Computed values

According to r²SCAN, Ti$_{2}$FeRh$_{5}$B$_{2}$ (P4/mbm, No. 127) has a volume of 12.5 Å³/atom.
According to r²SCAN, Rh$_{2}$S$_{3}$ (rhodium(III) sulfide) (R-3c, No. 167) has a volume of 16.3 Å³/atom. Experiment gives Rh2S3 (Pbcn) a volume of 15.54 Å³/atom (diffraction).
According to r²SCAN, BaFe$_{2}$GeSe$_{6}$ (P2$_{1}$2$_{1}$2, No. 18) has a volume of 29.7 Å³/atom.
According to r²SCAN, BeAl$_{2}$C$_{2}$ (P-3m1, No. 164) has a volume of 9.9 Å³/atom.
According to r2SCAN+U, Co2IrO4 (P-3m1) has a volume of 10.9 Å³/atom.
According to r2SCAN+rVV10, Cu2Se3 (R-3m) has a volume of 20.0 Å³/atom.
At the r2SCANh level, Nd(CN$_{2}$)F (P-6m2, No. 187) shows a volume of 14.7 Å³/atom.
According to r2SCAN+U+rVV10, LaVF$_{7}$ (P2$_{1}$, No. 4) has a volume of 14.3 Å³/atom.
According to r²SCAN, ScHf$_{3}$N$_{5}$ (R-3m, No. 166) has a volume of 12.7 Å³/atom.
At the r2SCAN+rVV10 level, In4Ga3P3Se6 (F222) shows a volume of 25.5 Å³/atom.
According to r2SCAN+rVV10, RbSb (P212121) has a volume of 41.9 Å³/atom. In experiments on it, the volume is 42.17 Å³/atom (diffraction).
At the r²SCAN level, Ca$_{2}$PdGa$_{7}$ (P-4m2, No. 115) shows a volume of 19.3 Å³/atom.
According to r2SCAN+rVV10, wurtzite mercury sulfide has a volume of 25.6 Å³/atom. Measurements on HgS (F-43m) find a volume of 25.05 Å³/atom (diffraction).
At the r2SCAN+rVV10 level, BiIrCo$_{2}$ (C2/m, no. 12) shows a volume of 17.4 Å³/atom.
At the r²SCAN level, Re2FeB (P63/mmc) shows a volume of 12.5 Å³/atom.
According to r2SCAN+U, ScTi$_{3}$O$_{6}$ (Cmmm, No. 65) has a volume of 11.5 Å³/atom.
At the r²SCAN level, LiPbNdIrO$_{6}$ (P2$_{1}$, No. 4) shows a volume of 12.3 Å³/atom.
According to r²SCAN, BaCa$_{2}$O$_{3}$ (P6$_{3}$/mmc, No. 194) has a volume of 15.8 Å³/atom.
According to r²SCAN, La$_{3}$InO$_{6}$ (P2$_{1}$/c, No. 14) has a volume of 15.6 Å³/atom.
At the r2SCAN+rVV10 level, Bi$_{2}$SiS$_{5}$ (P-1, No. 2) shows a volume of 25.5 Å³/atom.
According to r2SCANh, Lu$_{2}$MgTaO$_{5}$N (Pc, No. 7) has a volume of 11.6 Å³/atom.
According to HSE06, ZnCo2O4 (Fd-3m) (no spin) has a volume of 9.3 Å³/atom.
According to r²SCAN, ThMn$_{3}$Al$_{2}$ (P6/mmm, No. 191) has a volume of 18.3 Å³/atom.
At the r2SCAN+rVV10 level, ZnSn$_{2}$Sb$_{2}$ (C2/m, No. 12) shows a volume of 32.0 Å³/atom.